{"compound": "Ti17Ru25Rh6Ge16", "space_group": "I-43m", "method": "r2SCAN", "bulk modulus B0 [GPa]": 237}
{"compound": "Nd2(C2H10N2)(SO4)4", "space_group": "P-1", "method": "r2SCAN+D4", "bulk modulus B0 [GPa]": 46}
{"compound": "ScPd2Cd intermetallic", "space_group": "Fm-3m", "method": "r2SCAN", "bulk modulus B0 [GPa]": 126}
{"compound": "lanthanum scandium zirconium nitride (La2ScZrN4)", "space_group": "P-3m1", "method": "r2SCAN", "bulk modulus B0 [GPa]": 171}
{"compound": "yttrium telluride (Y2Te3)", "space_group": "Fddd", "method": "r2SCAN", "bulk modulus B0 [GPa]": 33}
{"compound": "rhenium germanide (ReGe2)", "space_group": "C2/m", "method": "LDA", "bulk modulus B0 [GPa]": 183}
{"compound": "chromatite (CrCaO4)", "method": "r2SCAN+rVV10", "bulk modulus B0 [GPa]": 85, "measured": "bulk modulus 103.7 GPa (powder, energy-dispersive X-ray diffraction in a diamond anvil cell)"}
{"compound": "lanthanum ruthenium silicide (LaRuSi)", "space_group": "P4/nmm", "method": "r2SCAN", "bulk modulus B0 [GPa]": 70}